Simulation summary

PET-MAD-S 1.6 (machine-learned potential) predicts that W5Nb (space group P4/mmm) has a compression modulus of 211 GPa.

DFT (r2SCAN) gives chalcopyrite CdGeAs2 (-0.75% (110) biaxial strain) a volume of 25.1 A^3/atom.

DFT (PBEsol) gives InAs (space group P63mc) (on the lattice of InSb) a C44 of 18.59 GPa, a Voigt-Reuss-Hill Poisson ratio ν_VRH of 0.064, a vL (polycrystal) of 3.128 km s⁻¹, an isotropic aggregate VS of 2.135 km s⁻¹ and a Debye temperature ΘD from the average sound velocity of 212.5 K. Experiment gives unstrained InAs (F-43m) a Poisson's ratio of 0.282 (isotropic average of measured elastic constants), a longitudinal speed of sound of 4.28 km/s and a transverse speed of sound of 2.35 km/s. Experiment gives unstrained InAs (zincblende, F-43m) a Debye temperature of 251 K (0 K, from elastic constants).

DFT (r2SCAN) gives CH6BF4N3 (space group R3m) (pressure: 3 GPa) a direction-averaged hole mass mh (harmonic mean) of 3.050 m0.

DFT (r2SCAN) predicts that Zn3Se2Te (space group P31m) has a theoretical bandgap energy of 1.42 eV.

DFT (LDA) predicts that gamma-MoC ([0001], [11-20] shear strain component = +1.8%) has an average DOS within approximately ±0.2 eV of the Fermi level of 0.210 states/eV per atom, a mean Fermi speed of 5.791 10⁵ m/s, an energy relative to the unstrained structure of 2.905 meV atom⁻¹ and a shearing stress (τ) of 5.142 GPa.

DFT (r2SCAN) gives TiSe (space group Pnma) a lattice parameter a of 6.466 Å, a unit-cell parameter b of 3.481 Å, a length of lattice vector c of 6.239 Å, a mass per unit volume of 6.000 g/cm^3, a ⟨dNN⟩ of 2.535 Å and a shortest Se nearest-neighbour distance of 2.535 Å. In experiments on TiSe (Pnma), a = 6.462, b = 3.494, c = 6.222 Å (diffraction, on the paper's own axes).

PET-OMat-S (machine-learned potential) predicts that Sn5Se4Te (space group Immm) has a formation energy per atom of -0.40 eV atom⁻¹.